r2SCAN meta-GGA run on Dy2CdGe2 (space group P4/mbm) finished: bulk modulus B = 82 GPa
HSE06 hybrid DFT run on PdK2CsO2 (space group Pnnm) finished: max. abs. magnetic moment per Pd atom (within atomic spheres) = 0.50 μB, max. abs. magnetic moment per O atom (within atomic spheres) = 0.21 μB
r2SCAN+U+rVV10 run on Fe2Na3Br8 (space group C2/m) finished: cell volume per atom = 29 Å^3/atom
r2SCAN meta-GGA run on Sn2RuLa (space group P21/m) finished: La 5d orbital occupancy per atom = 2.1, occupied La 5d band centre relative to EF = -2.23 eV, La 4f orbital occupancy per atom = 0.2, occupied La 4f band centre relative to EF = -1.54 eV, Ru 4d orbital occupancy per atom = 7.6, occupied Ru 4d band centre relative to EF = -2.15 eV
r2SCAN meta-GGA run on La2ON (space group R-3m) finished: N 2p orbital occupancy per atom = 3.9, occupied N 2p band centre relative to EF = -2.88 eV
r2SCAN meta-GGA run on Ir5Ce (space group P6/mmm) finished: C_abs/V of a small sphere in water (400–700 nm) = 12 μm²/μm³, C_abs/V of a small sphere in water (700–1350 nm) = 2.2 μm²/μm³
r2SCAN meta-GGA run on Cu3PSe4 (copper selenophosphate) (space group P-43m) finished: theoretical band gap Eg = 0.0 eV; vs observed: Cu3PSe4 (Pmn21): band gap = 1.35 eV (optical band gap)
r2SCAN+rVV10 run on C16H10F2O3 (space group P-1) finished: mean atoms-in-molecules (AIM) basin volume for C = 9.4 Å^3, mean atoms-in-molecules (AIM) basin volume for H = 6.1 Å^3, mean atoms-in-molecules (AIM) basin volume for O = 14.9 Å^3, mean atoms-in-molecules (AIM) basin volume for F = 15.2 Å^3